{"compound": "NiAs-type barium oxide", "space_group": "#194", "system": "P = 12 GPa", "experiment": "BaO (NaCl type, Fm-3m) at ambient pressure: smallest direct gap 3.98 eV (single crystal, 2 K, direct gap at X point)", "method": "DFT (r2SCAN)", "calculated lowest direct bandgap [eV]": 2.834}
{"compound": "GaNBr", "space_group": "#12", "method": "hybrid DFT (HSE06)", "calculated lowest direct bandgap [eV]": 3.303, "direction-averaged hole mass m_h (harmonic mean) [m₀]": 0.566}
{"compound": "ordered ZnTe0.375Se0.625", "space_group": "#8", "method": "GW (G₀W₀@r2SCAN)", "calculated lowest direct bandgap [eV]": 2.025}
{"compound": "normal spinel magnesium aluminate", "method": "r2SCANh", "calculated lowest direct bandgap [eV]": 7.110}
{"compound": "MoW3S7Te", "space_group": "P3m1", "method": "vdW-DF-C09", "calculated lowest direct bandgap [eV]": 0.952}
{"compound": "ZrSe3 (zirconium triselenide)", "space_group": "#11", "system": "-0.8% [001] uniaxial strain", "method": "rev-vdW-DF2", "remark": "doubtful: the gap is so narrow that the bands may be crossed or inverted", "calculated lowest direct bandgap [eV]": 0.428}
{"compound": "C4H6Cl10Sn4", "space_group": "#2", "method": "rev-vdW-DF2", "calculated lowest direct bandgap [eV]": 2.897}
{"compound": "In4Ga2P5As", "space_group": "#156", "method": "GW (G₀W₀@HSE06)", "calculated lowest direct bandgap [eV]": 1.137}
{"compound": "RbVP2O8", "space_group": "C2/m", "method": "hybrid DFT (HSE06)", "calculated lowest direct bandgap [eV]": 2.373}
{"compound": "Tl2VSCl5", "space_group": "#107", "system": "fixed Tl2TaSCl5 cell", "method": "DFT-PBEsol", "calculated lowest direct bandgap [eV]": 0.802}
{"compound": "Ag2PbSiO4", "space_group": "#82", "system": "P = 16 GPa", "method": "DFT (LDA)", "calculated lowest direct bandgap [eV]": 1.446}
{"compound": "beta-lead(II) oxide", "space_group": "#57", "system": "P = 2 GPa", "experiment": "PbO (P4/nmm) at ambient pressure: smallest direct gap 2.84 eV (300 K, optical absorption)", "method": "r2SCAN+D3(BJ)", "calculated lowest direct bandgap [eV]": 2.544}
{"compound": "Mg2Cd4Se5S", "space_group": "#1", "method": "r2SCANh", "calculated lowest direct bandgap [eV]": 2.280}
{"compound": "W2RuCo2Si4", "space_group": "#156", "method": "hybrid DFT (HSE06)", "calculated lowest direct bandgap [eV]": 1.195, "direction-averaged hole mass m_h (harmonic mean) [m₀]": 0.829}
{"compound": "ZrRuCoGa", "space_group": "#216", "method": "HSEsol", "remark": "doubtful", "calculated lowest direct bandgap [eV]": 0.372}
{"compound": "CdTe", "space_group": "P42/mnm", "system": "+2.25% shear strain between [001] and [110]", "experiment": "unstrained CdTe (F-43m): band gap 1.45 eV (bulk)", "method": "DFT (r2SCAN)", "calculated lowest direct bandgap [eV]": 1.257}